Simulation summary

compound & space group & measured & functional & average volume per atom [Å³/atom] \\
\hline
Cs2InSnF6 & Fm-3m & - & GGA-PBEsol & 20.1 \\
Fe8NiPd3 & P4/mmm, no. 123 & - & r²SCAN & 12.8 \\
Ca5Y3Cu8O16 & P4/mmm, no. 123 & - & r²SCAN & 11.7 \\
LiGaTi2O6 & P1, no. 1 & - & r²SCAN & 10.6 \\
CsBrO3 & R3m & - & r²SCAN & 20.2 \\
Li3Al2Ge3 & P6_3/mcm, no. 193 & - & r²SCAN & 17.1 \\
Cu2MgSiSeS3 & Cm, no. 8 & - & HSE & 19.7 \\
alpha-FeSi2 & - & volume 12.47 Å³/atom (diffraction) & r²SCAN & 12.2 \\
body-centered tetragonal ZnO & - & ZnO (P63mc): volume 11.80 Å³/atom (diffraction) & r2SCAN+rVV10 & 12.2 \\
W2MoO9 & P2, no. 3 & - & HSE & 14.3 \\
MgBe2P2 & P-3m1, no. 164 & - & r2SCAN+rVV10 & 14.2 \\
LuSc3O6 & Ia-3, no. 206 & - & PBE0 & 12.4 \\
CaTa2O6 & P-3, no. 147 & CaTa2O6 (Pnma): volume 12.41 Å³/atom (diffraction) & r²SCAN & 13.3 \\
Hf2SnO6 & P2_1/c, no. 14 & - & r²SCAN & 11.7 \\
MgFeTi4O10 & Amm2, no. 38 & - & r2SCAN+U & 11.5 \\
Sb4Te5 & P-3m1, no. 164 & - & vdW-DF-cx & 31.1 \\
ScIn5Se3S6 & P6_3cm, no. 185 & - & r2SCAN+rVV10 & 23.4 \\
MgSn2O5 & Cmc2_1, no. 36 & - & HSE & 12.9 \\
NaBi2Sb3O11 & Pn-3, no. 201 & volume 12.58 Å³/atom (293 K, diffraction) & r²SCAN & 12.7 \\
Mg3FeO4 & Pm-3m, no. 221 & - & r2SCAN+U & 9.6 \\
HfV3O8 & Pc, no. 7 & - & r2SCAN+U & 10.6 \\
NpNbO6 & R-3, no. 148 & - & r²SCAN & 14.8 \\
NbWO5 & P4/n, no. 85 & - & r2SCAN+U & 13.8 \\
simple cubic BaBiO3 & - & BaBiO3 (C2/m): volume 16.42 Å³/atom (diffraction) & r2SCAN+rVV10 & 16.5 \\
MgGaSbSe & Pmm2, no. 25 & - & r2SCAN+rVV10 & 27.5 \\
K6GeO4(SO4) & P2_1, no. 4 & - & HSE & 17.8 \\
Ti2Rh5Ga & Pbam, no. 55 & - & r²SCAN & 14.0 \\
TiMoTeSeS2 & P-3m1, no. 164 & - & rev-vdW-DF2 & 20.9 \\
YBiTe & P3m1, no. 156 & - & r2SCAN+rVV10 & 33.9 \\
Cu2BeSiSe4 & I-4 & - & r²SCAN & 19.6 \\
Pt5AgP & P4/mmm & - & r2SCAN+rVV10 & 15.4 \\
Tb4CO3 & P2/c & - & r²SCAN & 14.7 \\